Compound & Symmetry & System & Functional & Remark & Result & experiment \\
\hline
GdRhP & #109 & - & PET-OMat-S (machine-learned potential) & - & stiffness matrix element C44 42.14 GPa; ν (Hill average) 0.356; v$_{L}$ (polycrystal) 4.487 km s⁻¹; polycrystalline transverse sound velocity 2.122 km s⁻¹; θ$_{D}$^el 265.6 K & - \\
Fe$_{5}$Co$_{2}$Ni & #35 & - & DFT-PBEsol & - & formation energy from the elements 0.03 eV atom⁻¹ & - \\
La$_{2}$AsPO$_{8}$ & #82 & +2% axial strain in the [100] direction & HSE06+BSE & doubtful & binding energy E$_{bind}$ of the lowest momentum-direct exciton 1.037 eV; excitation energy of the lowest-lying bright excitonic state 5.531 eV; n$_{BSE}$(589 nm) 1.932 & - \\
SiSn & #164 & -1% axial strain in the [11-20] direction & DFT-r2SCAN & - & total energy per atom referenced to zero strain 0.967 meV/atom; uniaxial stress (tension positive) -1.138 GPa & - \\
Cu$_{5}$In$_{2}$Sn$_{2}$ & #164 & under 0.5 GPa & DFT-r2SCAN & - & atomic volume 18.9 Å3/atom & - \\
Al$_{7}$P$_{5}$As$_{2}$ & #160 & - & DFT-PBEsol & - & formation energy from the elements -0.53 eV atom⁻¹ & - \\
Y$_{3}$ScGeBiSe$_{2}$ & #6 & - & WC & - & DOS near E$_{F}$ (about ±0.2 eV) 0.292 states/eV per atom & - \\
Pb2LiCuS2F2 & P-4m2 & -3.6% biaxial strain in the (001) plane & DFT (LDA) & - & calculated minimum direct band gap 1.423 eV & - \\
Sr$_{4}$PBiSe & #107 & - & PBE0 & - & atomic volume 37.3 Å3/atom & - \\
Mg$_{2}$SbAs$_{3}$ & #36 & - & DFT-HSE06 & - & calculated energy band gap 1.17 eV & - \\
Mg$_{2}$AsN$_{3}$ & #64 & - & PET-OMat-S (machine-learned potential) & - & minimum optical phonon frequency ω$_{min}$ at the Γ point (imaginary modes negative) -189.2 cm^-1 & - \\
WSSe & #6 & +0.75% axial strain in the [001] direction & r2SCAN+rVV10 & - & calculated energy band gap 1.06 eV & WSSe (P3m1): optical gap 1.9 eV (film, 1 layer, 0 K, photoluminescence) \\